Computed values

TaIrS4 (space group Pmn21) by PBE+D3(BJ) -> volume 18.6 Å³/atom
FeHfSr2O6 (space group #225) by AM05 -> magnetic moment 0.20 μB/atom
2H-tin disulfide (space group #164), +1.8% shear strain between [1-100] and [0001] by PBE0 -> theoretical smallest direct gap 3.409 eV [experiment: unstrained SnS2 (CdI2 type, P-3m1): smallest direct gap = 2.88 eV (single crystal, forbidden direct transitions, optical absorption)]
Ni2Hf3Si3 (space group #63), +1.2% biaxial strain in the (100) plane by GGA-PBEsol -> longest distance from Hf to its first shell of neighbours 3.425 Å, strain normal to the (100) plane -1.010 %
LaBi2FeO6 (space group R3), at 20 GPa by HSE -> magnetic moment 0.50 μB/atom
Bi2STe2 (space group #160) by LDA -> theoretical band gap 0.39 eV [experiment: Bi2STe2 (R-3m): band gap = 0.22 eV (polycrystal, from the Seebeck coefficient against temperature)]
indium phosphide (InP) by Vashishta (force field) -> volume 25.3 Å³/atom [experiment: volume = 25.27 Å³/atom (diffraction)]
Zr2NTe (space group #25) by LDA -> volume 17.5 Å³/atom
Ga2Al2P3As (space group #6), at 1.5 GPa by GGA-PBE -> volume 21.3 Å³/atom
Si2CGe (space group R3m) by GGA-PBE -> density of states within about 0.2 eV of the Fermi level 0.099 states/eV per atom
HfSi4C5 (space group #156) by HSE06@PBE -> theoretical smallest direct gap 2.226 eV
portlandite CaH2O2, +4.5% biaxial strain in the (0001) plane by PBE+D3(BJ) -> static dielectric constant 9.6
Zn2CdMgO4 (space group #160), -0.75% biaxial strain in the (0001) plane by GGA-PBE -> lattice constant a 3.314 Å, lattice constant c 33.50 Å, density 5.183 g/cm³, mean distance to the nearest neighbour 2.011 Å, shortest distance from Mg to its first shell of neighbours 1.963 Å, longest distance from Mg to its first shell of neighbours 2.012 Å
Zn3CaO4 (space group #156) by MACE-MPA-0 (machine-learned potential) -> shear modulus (Hill average) 23.09 GPa, Young's modulus (Hill average) 64.57 GPa, elastic constant C11 150.2 GPa, elastic constant C12 85.75 GPa, elastic constant C13 79.09 GPa, elastic constant C33 162.1 GPa
AuAgSn (space group R3m) by PET-OMAD-S (machine-learned potential) (remark: without LO-TO splitting) -> highest zone-center phonon 163 cm-1
Ba3HfTi2O9 (space group Amm2) by r²SCAN -> formation energy -3.55 eV/atom
Ga3AlP4 (space group #215), on the lattice of AlIn3P4 by r²SCAN -> hole mass (harmonic mean over directions) 0.181 m_e
cubic strontium fluoride, -2.25% biaxial strain in the (001) plane by PET-OMat-S+D3(BJ) (machine-learned potential) -> volume 16.0 Å³/atom [experiment: unstrained SrF2 (Fm-3m): volume = 16.26 Å³/atom (diffraction)]
alpha-magnesium bismuthide by BLYP+D3(BJ) -> bulk modulus 43 GPa [experiment: bulk modulus = 37 GPa (trigonal CaAl2Si2-type, 300 K, equation of state fit to powder XRD)]
YGa3N4 (space group Cmmm), on the lattice of YSc3N4 by r²SCAN -> density of states at the Fermi level 0.074 states/eV per atom
Ni2PdPt3Fe2 (space group #25) by GGA-PBEsol -> lattice constant a 3.725 Å, lattice constant b 3.780 Å, lattice constant c 7.450 Å, density 14.57 g/cm³, mean distance to the nearest neighbour 2.589 Å
PbPd2Sc2 (space group #127) by GGA-PBEsol (remark: without LO-TO splitting) -> highest zone-center phonon 237 cm-1
Pb3ZnO4 (space group #99), on the lattice of ZnSn3O4 by LDA -> electron effective mass 0.48 m_e
Al8In2P5Sb5 (space group #8), +4.5% uniaxial strain along [010], other dimensions held by mBJ -> electron effective mass 0.25 m_e
Sn2PbO3 (space group #129), +0.75% uniaxial strain along [001] by PBE0@PBE -> theoretical band gap 1.52 eV
W3TaSi8 (space group #12), +3% uniaxial strain along [100], other dimensions held by GGA-PBE -> density of states within about 0.4 eV of the Fermi level 0.232 states/eV per atom, energy relative to the unstrained cell 17.47 meV/atom, uniaxial stress, positive in tension 12.94 GPa
half-Heusler BiPtHo by GGA-PBEsol (remark: not the ground state) -> density of states within about 0.2 eV of the Fermi level 2.098 states/eV per atom, mean Fermi velocity 0.903 10⁵ m/s, spin polarisation near the Fermi level -88.15 %, largest spin moment on one atom 3.606 μB
AlGaIn3Sb5 (space group #1), P1 order with 47% unlike pairs by GGA-PBE -> theoretical band gap 0.00 eV
Ti3SrBa2O9 (space group #65) by r²SCAN -> electron effective mass 0.63 m_e
CeNi4Ge (space group Cmmm) by MACE-MPA-0 (machine-learned potential) (remark: without LO-TO splitting) -> highest zone-center phonon 298 cm-1
NbW2Mo (space group Pmmm) by GGA-PBEsol (remark: without LO-TO splitting) -> highest zone-center phonon 274 cm-1
GeSiO4 (space group Cmmm) by HSE06@PBE -> theoretical smallest direct gap 5.043 eV